Calculated properties

formula	symmetry	system	method	remark	result	lab value
In$_2$CTe	R3m	-	PET-MAD-S 1.6 (machine-learned potential)	-	single-crystal elastic constant C44 15.46 GPa	-
Al$_6$P$_3$SbAs$_2$	Pm	-	PET-MAD-S 1.6 (machine-learned potential)	-	bulk modulus K 69 GPa	-
RbTiPBr$_2$	P$\bar{6}$m2	Br$_{\mathrm{P}}^{×}$ center, 35-atom cell, chemical potentials of the pure elements	PBEsol	-	defect formation energy -1.7 eV	-
alpha-cristobalite SiO$_2$(100) slab	P4$_1$2$_1$2	10.2 Å thick film	BLYP	-	valence band maximum below the vacuum level 7.0 eV	SiO2 (amorphous): ionisation energy 9.4 eV
TlInS2-II	R-3m	(11-20) surface, 3.8 Å film	PET-MAD-S 1.6 (machine-learned potential)	-	surface formation energy 0.2 J/m^2	-
FeCoNi	I4mm	-	SevenNet-0 (machine-learned potential)	doubtful: it relaxed to a cell whose proportions differ from the given one's by over 8%	single-crystal elastic constant C44 65.30 GPa	-
GeBiSbTe4	R3m	ultrathin sheet, 1-layer-thick film	r²SCAN	doubtful: it includes the strain energy of another functional's geometry	E$_f$ -0.1 eV atom⁻¹	-
CoSi$_2$	-	slab cut parallel to the (111) plane, approximately 9 Å thick	PBEsol	-	WF 5.2 eV	-
CsAlO$_2$	Fd$\bar{3}$m	N$_{\mathrm{O}}$ center, 1 out of 16	r²SCAN	-	calculated largest spacing between adjacent energy levels near the Fermi level 4.279 eV; calculated highest occupied to lowest unoccupied eigenvalue gap 0.000 eV	-
WMoS4	P-3m1	neutral Mo-on-W antisite, 48-atom cell	PBE+D3(BJ)	-	average outward relaxation of the first-neighbor shell around the defect -0.002 Å; largest displacement magnitude among host-lattice atoms 0.005 Å	-
GaAlInP$_3$	P3m1	-	PBE+D3(BJ)	-	calculated largest spacing between adjacent energy levels near the Fermi level 1.167 eV; calculated highest occupied to lowest unoccupied eigenvalue gap 1.167 eV	-
Si	-	-	BLYP	-	atomic volume 21 A^3/atom	volume 20.02 Å³/atom (diffraction)